DFT results

At the BEEF-vdW level, FePSe$_4$ in C2/m, monoclinic shows a magnetic moment per atom of 0.16 Bohr magnetons per atom.
At the PET-OMat-S (machine-learned potential) level, bcc iron (uniaxial strain ε = -0.8% along [111]) shows an average volume per atom of 11.3 Å^3/atom. In the lab, unstrained Fe (Im-3m) shows a volume of 11.78 Å³/atom (diffraction).
At the vdW-DF2 level, InB2N3 in P63/m (at 2 GPa) shows a computed bandgap of 2.29 eV.
According to MACE-MPA-0 (machine-learned potential), Hf8Ta in I4/mmm (remark: without LO-TO splitting) has a highest Γ-point phonon frequency of 111 cm-1.
According to r2SCAN+rVV10, MnB$_2$GeO$_6$ in R$\bar{3}$, rhombohedral (nonmagnetic calculation) has an average volume per atom of 8.3 Å^3/atom.
According to GGA-PBEsol, Ca$_2$PbO$_3$ in P$\bar{3}$m1, trigonal has a Debye temperature derived from elastic moduli of 427.1 K.
At the PET-OMat-S (machine-learned potential) level, Pd$_8$SbP$_2$ in C2/m, monoclinic shows an E$_f$ of -0.48 eV/atom.
According to mBEEF, Pb$_2$ErSbO$_6$ in Fm$\bar{3}$m, cubic has an E$_f$ of -1.90 eV/atom.
At the GGA-PBEsol level, Mn$_3$Co$_2$PtNi$_2$ in Fmm2, orthorhombic ((001)-plane biaxial strain: +2.4%) (remark: doubtful) shows a magnetic moment per atom of 0.00 Bohr magnetons per atom.
At the LDA level, CrRh$_5$ in P4/mmm, tetragonal (uniaxial strain ε = -1.2% along [100]) shows a mean density of states in a window of roughly ±0.2 eV centred on E$_F$ of 1.158 states/eV per atom.
At the GW (G0W0@r2SCAN) level, GeCl3 in R-3 shows a computed E$_g$^dir of 6.781 eV.
At the HSE12s level, ZrV$_2$N in P4/nmm, tetragonal shows a lowest zone-center optical phonon frequency (negative if imaginary) of -63.28 cm-1.
According to LDA, a sheet of TaS2 has a lowest zone-center optical phonon frequency (negative if imaginary) of 229.9 cm-1.
According to r²SCAN, Ta$_4$VW in C2/m, monoclinic has a computed bandgap of 0.00 eV.
According to optPBE-vdW, W2Rh2CoAl5 in P1 (P1 order) (remark: doubtful: it includes the strain energy of another functional's geometry) has an E$_f$ of -0.46 eV/atom.
At the LDA level, Y$_3$HfO in Pm$\bar{3}$m, cubic shows a mean density of states in a window of roughly ±0.2 eV centred on E$_F$ of 1.220 states/eV per atom, a G$_{Hill}$ of 46.26 GPa, a modulus of elasticity (Hill average) of 118.7 GPa, an elastic tensor component C$_{11}$ of 130.1 GPa, an elastic tensor component C$_{12}$ of 71.25 GPa and an elastic tensor component C$_{44}$ of 62.67 GPa.
At the B3LYP level, C$_6$H$_{11}$I$_3$N$_2$O in P2$_1$/c, monoclinic (at 2 GPa) shows a computed E$_g$^dir of 3.268 eV.
According to r²SCAN, ordered TiIn$_{0.8}$Ga$_{0.2}$ in P4/mmm, tetragonal (uniaxial strain ε = -3% along [110]) has an average volume per atom of 18.1 Å^3/atom.
At the GFN1-xTB (tight binding) level, hcp copper ((0001)-plane biaxial strain: +1.5%) shows a strain energy E$_s$ of 1.761 meV/atom and an average in-plane normal stress (+ tensile, − compressive) of 1.515 GPa.
According to GGA-PBEsol, Ti$_4$CoGa$_3$ in P4/mmm, tetragonal has an E$_f$ of -0.48 eV/atom.
According to HSE, In$_4$SbAs$_3$Ge$_4$S$_4$ in R3m, rhombohedral (remark: doubtful: it includes the strain energy of another functional's geometry) has an E$_f$ of -0.16 eV/atom.
According to vdW-DF-C09, LiLaTi2O6 in R3 has a computed bandgap of 2.70 eV.
According to HSE06+D3(BJ), InAlTeSe2 in Cm (on the lattice of InAlTeS2) has a computed E$_g$^dir of 1.263 eV and a hole eff. mass (directional harmonic avg.) of 0.497 m₀.
According to PBEsol+DMFT, CoAu$_3$Ta$_4$ in P$\bar{3}$m1, trigonal has a max. long-lived d moment (PM state) of 0.149 μ_B, a maximum instantaneous local moment of a d shell of 1.442 μ_B and a m*/m$_{band}$ of 1.053.
At the GGA-PBEsol level, Cs4Na2SbP in P-6m2 shows a hole eff. mass (directional harmonic avg.) of 2.374 m₀, a G$_{Hill}$ of 7.14 GPa, a modulus of elasticity (Hill average) of 18.05 GPa, an elastic tensor component C$_{11}$ of 24.85 GPa and an elastic tensor component C$_{12}$ of 11.32 GPa.
According to GAM, La$_2$Mo$_2$C$_3$ in C2/m, monoclinic has an average volume per atom of 17.4 Å^3/atom.
According to SevenNet-l3i5 (machine-learned potential), CoPd2NiSi4 in Pm has an average volume per atom of 13.6 Å^3/atom.
According to r2SCAN+rVV10, ordered SnZnSe$_{0.5}$Te$_{1.5}$ in P3m1, trigonal has an E$_f$ of -0.25 eV/atom.
At the HSE level, Ti3W3CN5 in P3m1 (remark: doubtful: it includes the strain energy of another functional's geometry) shows an E$_f$ of -0.77 eV/atom.
According to r²SCAN, zirconium disilicide (ZrSi$_2$) in P6$_4$22, hexagonal (using the TaSi$_2$ cell parameters) has a bulk modulus B$_0$ of 232 GPa.
According to r²SCAN, Mg$_4$IrNiIn$_2$ in P$\bar{6}$m2, hexagonal (using the Mg$_4$IrPtIn$_2$ cell parameters) has an elastic tensor component C$_{33}$ of 115.1 GPa, an elastic tensor component C$_{44}$ of 22.51 GPa, a Voigt-Reuss-Hill Poisson ratio ν$_{VRH}$ of 0.329, a longitudinal wave velocity of the polycrystalline aggregate of 4.214 km s⁻¹, an aggregate shear-wave velocity V$_S$ of 2.128 km s⁻¹ and a Debye temperature derived from elastic moduli of 264.2 K.
At the GGA-PBEsol level, FeRuCo$_{16}$ in C2/m, monoclinic shows an E$_f$ of 0.06 eV/atom.